Computed values

crystal	symmetry	system	experiment	theory	result
Zr2AlN	P63/mmc	-	-	PBEsol	average DOS within approximately ±0.2 eV of the Fermi level 0.377 states/eV per atom
Ti (titanium)	#225	(111) in-plane biaxial strain of +0.8%	unstrained Ti (P63/mmc): plasma energy = 2.52 eV (Drude fit by eye to infrared optical constants)	PBEsol	average DOS within approximately ±0.2 eV of the Fermi level 1.670 states/eV per atom; average electron speed at the Fermi level 3.508 10⁵ m/s; direction-averaged Drude plasma frequency 5.953 eV; ab-plane unscreened plasma frequency 5.978 eV; Drude ħω_p (c-axis component) 5.901 eV; ⟨ρλ⟩ (orientational average) 5.334 10⁻¹⁶ Ω m²
TaB	Cmcm	-	-	r2SCAN	average DOS within approximately ±0.2 eV of the Fermi level 0.198 states/eV per atom; average electron speed at the Fermi level 6.796 10⁵ m/s; direction-averaged Drude plasma frequency 5.171 eV; ⟨ρλ⟩ (orientational average) 14.29 10⁻¹⁶ Ω m²
WTaN₂	#156	constrained to the WMoN₂ lattice	-	r2SCAN	average DOS within approximately ±0.2 eV of the Fermi level 0.722 states/eV per atom; average electron speed at the Fermi level 2.724 10⁵ m/s; direction-averaged Drude plasma frequency 4.050 eV; ab-plane unscreened plasma frequency 4.385 eV; Drude ħω_p (c-axis component) 3.278 eV; ⟨ρλ⟩ (orientational average) 10.09 10⁻¹⁶ Ω m²
ordered Ta₀.₄Nb₀.₆	#166	constrained to the Ta₂Mo₃ lattice	-	PBE	average DOS within approximately ±0.2 eV of the Fermi level 1.177 states/eV per atom
ZrNbCN	#156	-	-	r2SCAN	average DOS within approximately ±0.2 eV of the Fermi level 0.178 states/eV per atom; average electron speed at the Fermi level 4.881 10⁵ m/s; direction-averaged Drude plasma frequency 3.310 eV; ab-plane unscreened plasma frequency 2.801 eV; Drude ħω_p (c-axis component) 4.145 eV; ⟨ρλ⟩ (orientational average) 26.29 10⁻¹⁶ Ω m²
B2 ruthenium aluminide	#221	-	shear modulus = 106 GPa (polycrystal, experimental column of Table 8), Young's modulus = 267 GPa	PBEsol	average DOS within approximately ±0.2 eV of the Fermi level 0.778 states/eV per atom; average electron speed at the Fermi level 5.671 10⁵ m/s; Voigt–Reuss–Hill shear modulus 115.7 GPa; E_Hill 295.5 GPa; C11 340.9 GPa; C12 161.6 GPa
Nb₂BAs	#194	constrained to the Nb₂CAs lattice	-	PBEsol	average DOS within approximately ±0.2 eV of the Fermi level 0.281 states/eV per atom